First-principles data

* cesium tetrabromopalladate (Cs2PdBr4) (No. 123): PET-OMAD-S (machine-learned potential) energy of formation -1.3 eV per atom
* Fe3PtNi (P4mm): MACE-MPA-0 (machine-learned potential) energy of formation -0.1 eV per atom
* BiSb3Se3Te3 (R3m): rev-vdW-DF2 energy of formation -0.2 eV per atom
* Pb2TeO5 (No. 15): LAK (remark: doubtful: it includes the strain energy of another functional's geometry) energy of formation -1.5 eV per atom
* BiRuO3 (No. 99): MACE-MPA-0 (machine-learned potential) (remark: doubtful: it includes the strain energy of another functional's geometry) energy of formation -1.0 eV per atom
* DyMnC4 (No. 55): DFT (PBE) energy of formation 0.5 eV per atom
* VCoSi2 (P4/mmm): PET-OMat-S (machine-learned potential) energy of formation -0.3 eV per atom
* RuS2 (Pnnm): DFT (PBEsol) energy of formation -0.7 eV per atom [experiment: RuS2 (Pa-3): formation enthalpy = -47 kcal/mol (298 K)]
* PtPdGeSi (No. 26): DFT (PBEsol) energy of formation -0.6 eV per atom
* Pb2SbAuTe5 (P3m1): SevenNet-l3i5 (machine-learned potential) energy of formation -0.2 eV per atom
* YV2CoH6 (Amm2): DFT (PBEsol) (remark: doubtful: it includes the strain energy of another functional's geometry) energy of formation -0.3 eV per atom
* CoCu (Pm-3m): DFT (PBEsol) energy of formation 0.3 eV per atom
* HfZrO4 (P-4m2): DFT (PBEsol) (remark: doubtful: it includes the strain energy of another functional's geometry) energy of formation -3.7 eV per atom
* Na2GeO2 (No. 19): SevenNet-l3i5+D3(BJ) (machine-learned potential) energy of formation -1.6 eV per atom
* Ge2PtS4Se2 (No. 164): rev-vdW-DF2 energy of formation -0.3 eV per atom
* A15 Mo3Ga (No. 223): DFT (PBEsol) energy of formation -0.2 eV per atom [experiment: formation enthalpy = -66.4 kJ/mol (powder, high-temperature direct synthesis calorimetry)]
* KScHf2O6 (No. 38): LAK energy of formation -3.5 eV per atom
* ordered Sn0.125Si0.875C (No. 156): MACE-MPA-0 (machine-learned potential) energy of formation -0.1 eV per atom
* Ta5ZrC3Si3 (No. 8): PW91 (remark: doubtful: it includes the strain energy of another functional's geometry) energy of formation -0.4 eV per atom
* Sr2ZrTiO6 (P4/mmm): DFT (r2SCAN) energy of formation -3.5 eV per atom
* NiCuAl5 (No. 8): DFT (PBEsol) energy of formation -0.2 eV per atom
* HfGeSi2O8 (No. 119): LAK (remark: doubtful: it includes the strain energy of another functional's geometry) energy of formation -2.8 eV per atom
* CoIrNiAl (No. 47): DFT (r2SCAN) (remark: doubtful: it includes the strain energy of another functional's geometry) energy of formation -0.4 eV per atom
* WCrO6, sheet: DFT (PBEsol) (remark: doubtful: it includes the strain energy of another functional's geometry) energy of formation -1.8 eV per atom